Computed values

We ran HSE06 hybrid DFT on Ge4 Hf1 Nb2 V4 Zr1 in I4mm, #107 and found that its volume is 15.8 A^3/atom. We ran DFT (PBEsol) on Ag1 Au4 In1 in C2/m, #12 (+1.6% axial strain along [001] at fixed cross-section) and found that its density of states N(E) averaged over approximately EF ± 0.2 eV is 0.323 states/eV per atom, its E_strain is 2.179 meV per atom and its uniaxial stress (+ tensile, − compressive) is 2.449 GPa. When Au1 Cd1 Cs1 Se2 in Cmme, #67 is calculated with DFT (PBEsol), the isotropic aggregate VS is 1.091 km/s and the Debye temperature (elastic) is 117.3 K. We ran r2SCAN meta-GGA on Cd1 Pb1 S2 in Pmn21, #31 (P = 1 GPa) and found that its lowest optical phonon frequency at Γ (imaginary shown as negative) is 10.37 cm⁻¹. We ran HSE06 hybrid DFT on Co2 In1 Pd1 Sb1 in P3m1, #156 and found that its computed band gap Eg is 0.00 eV. When ordered Zn0.25Mg0.75 in P-6m2, #187 is calculated with PET-OMAD-S (machine-learned potential) (remark: without LO-TO splitting), the highest optical phonon frequency at Γ is 253 cm⁻¹. In experiments on AlN (F-43m), the smallest direct gap is 5.93 eV (film, spectroscopic ellipsometry). When cubic aluminum nitride in F-43m, #216 (-2% uniaxial strain parallel to [110]) is calculated with DFT (PBEsol), the computed direct gap Eg,dir is 3.998 eV. We ran HSE06 hybrid DFT on Mo4 Nb3 in R3m, #160 and found that its computed band gap Eg is 0.00 eV. We ran DFT (PBEsol) on Al1 Ga1 In2 Te4 in P1, #1 and found that its volume is 29.7 A^3/atom. When BePb3S4 in C2/m is calculated with DFT (PBEsol), the K0 is 30 GPa. In the lab, Nb1 Pt2 (Immm) shows a volume of 15.60 Å³/atom (diffraction). When Nb1 Pt2 in Immm, #71 is calculated with PET-OMat-S (machine-learned potential), the volume is 16.2 A^3/atom. When In2 S2 Se1 in R-3m, #166 is calculated with DFT-LDA, the lowest optical phonon frequency at Γ (imaginary shown as negative) is -38.18 cm⁻¹. When Cr2 Ni9 W1 in P-3m1, #164 is calculated with DFT-LDA, the density of states N(E) averaged over approximately EF ± 0.4 eV is 1.017 states/eV per atom, the degree of spin polarisation around EF is 57.10 % and the highest spin moment of any atom is 2.347 Bohr magnetons. When Bi1 O3 Sc1 in R-3, #148 (P = 2 GPa) is calculated with r2SCAN meta-GGA, the computed band gap Eg is 2.75 eV. We ran optB88-vdW on Cd1 Na2 S1 Sn1 Te3 in Cm, #8 (in the unit cell of Na2ZnSnSTe3) and found that its computed band gap Eg is 0.29 eV. When Cu1 Te2 Ti6 in P-62m, #189 is calculated with DFT (PBEsol), the formation energy per atom is -0.41 eV/atom.